PdTe₂ (Pa3̄, cubic) / DFT (r2SCAN) / bulk modulus 76 GPa [experiment: PdTe2 (trigonal layered CdI2-type, P-3m1): bulk modulus 62.9 GPa (powder, 300 K, high-pressure XRD)]
ScNbPd₆ (P4/mmm, tetragonal) / DFT (r2SCAN) / bulk modulus 186 GPa